O4SnSr2 in P42/ncm, Na_Sr, 1 in 8
functional: DD-RSH-CAM
computed largest E_g near the Fermi energy: 3.603 eV
computed HOMO-LUMO gap: 1.514 eV
net spin magnetic moment per cell: 1 μB
largest atomic spin magnetic moment: 0.507 μB
lab value: undoped O4SnSr2 (Cmce): optical gap = 4.6 eV (roughly, at an unstated temperature, by optical absorption)

La2MgMnO6 in R-3, Cu_Mg, 1 in 4
functional: HSE06
remark: doubtful
computed largest E_g near the Fermi energy: 2.243 eV